When ordered GaP0.75As0.25 (Amm2) is calculated with GFN1-xTB (tight binding) (remark: without LO-TO splitting), the highest optical phonon frequency at Γ is 311 cm⁻¹. We ran rVV10 on ordered Sn0.5Ge0.5S (Pmn2_1) (2 GPa) (remark: without LO-TO splitting) and found that its highest optical phonon frequency at Γ is 296 cm⁻¹. When ordered In0.4Ga0.6Sb0.4As0.6 (Imm2) is calculated with PET-OMAD-S (machine-learned potential) (remark: without LO-TO splitting), the highest optical phonon frequency at Γ is 240 cm⁻¹. When B2PSb (R3m) (8 GPa) is calculated with PET-MAD-S 1.6 (machine-learned potential) (remark: without LO-TO splitting), the highest optical phonon frequency at Γ is 834 cm⁻¹. When In3AsSb2 (I-4m2) (+2.25% biaxial strain in the (001) plane, other dimensions held) is calculated with PET-MAD-S 1.6 (machine-learned potential) (remark: without LO-TO splitting), the highest optical phonon frequency at Γ is 186 cm⁻¹. We ran rigid-ion Morse (force field) on titanium orthosilicate (P321) (remark: without LO-TO splitting) and found that its highest optical phonon frequency at Γ is 1065 cm⁻¹. When a sheet of GaS is calculated with MACE-MPA-0 (machine-learned potential) (remark: without LO-TO splitting), the highest optical phonon frequency at Γ is 327 cm⁻¹. We ran PBE on Ta2Ag (P-3m1) (remark: without LO-TO splitting) and found that its highest optical phonon frequency at Γ is 143 cm⁻¹. We ran optB88-vdW on rhombohedral indium monoselenide (remark: without LO-TO splitting) and found that its highest optical phonon frequency at Γ is 215 cm⁻¹. Measurements on it find a highest zone-centre phonon of 227 cm⁻¹ (gamma (layered), Raman). We ran PBEsol on Fe3Mn (Pm-3m) (remark: doubtful; without LO-TO splitting) and found that its highest optical phonon frequency at Γ is 206 cm⁻¹. When Sb5GaN4As2 (P31m) is calculated with PBEsol (remark: without LO-TO splitting), the highest optical phonon frequency at Γ is 559 cm⁻¹. When ordered AlSb0.25P0.25As0.5 (Pm) (biaxially strained by -3% in the (001) plane) is calculated with PBEsol (remark: without LO-TO splitting), the highest optical phonon frequency at Γ is 416 cm⁻¹. When Co11Ta5 (P4mm) is calculated with MACE-MPA-0 (machine-learned potential) (remark: without LO-TO splitting), the highest optical phonon frequency at Γ is 220 cm⁻¹. We ran PBE+D3(BJ) on 1T-HfS2 (P-3m1) (remark: without LO-TO splitting) and found that its highest optical phonon frequency at Γ is 333 cm⁻¹. Experimentally, HfS2 (P-3m1) has a highest zone-centre phonon of 337.4 cm⁻¹ (1T, single crystal, 300 K, Raman scattering). When Na6CTe (Pmmm) is calculated with WC (remark: without LO-TO splitting), the highest optical phonon frequency at Γ is 315 cm⁻¹. We ran SevenNet-0 (machine-learned potential) on AlB3N2As2 (P3m1) (remark: without LO-TO splitting) and found that its highest optical phonon frequency at Γ is 931 cm⁻¹. When ordered Na0.5Li0.5NbSe3 (R3) is calculated with PBE (remark: without LO-TO splitting), the highest optical phonon frequency at Γ is 270 cm⁻¹. We ran PBE+D3(BJ) on InGa3SeS3 (P3m1) (+0.8% biaxial strain in the (0001) plane) (remark: without LO-TO splitting) and found that its highest optical phonon frequency at Γ is 332 cm⁻¹. When ordered Sn0.25Si0.75 (R-3m) (lattice parameters set to GeSi3 values) is calculated with PET-OMAD-S (machine-learned potential) (remark: without LO-TO splitting), the highest optical phonon frequency at Γ is 559 cm⁻¹. When aluminum phosphate (I-4) ((001) plane strained biaxially by -2.25%, remaining dimensions unchanged) is calculated with LDA (remark: without LO-TO splitting), the highest optical phonon frequency at Γ is 1087 cm⁻¹. When ordered Ge0.25Si0.75 (C2/m) (1 GPa) is calculated with PET-OMat-S (machine-learned potential) (remark: without LO-TO splitting), the highest optical phonon frequency at Γ is 500 cm⁻¹. As measured, Ge0.25Si0.75 (diamond-type random alloy, Fd-3m) has a highest zone-centre phonon of 502 cm⁻¹ (film, 300 K, Raman scattering). We ran GFN1-xTB (tight binding) on a sheet of WSSe (remark: without LO-TO splitting) and found that its highest optical phonon frequency at Γ is 422 cm⁻¹. When TlMgSc2 (Fm-3m) is calculated with PBE (remark: without LO-TO splitting), the highest optical phonon frequency at Γ is 240 cm⁻¹. We ran PBE on ordered CsBr0.5I0.5 (P4/mmm) (biaxially strained by -1% in the (001) plane) (remark: without LO-TO splitting) and found that its highest optical phonon frequency at Γ is 74 cm⁻¹.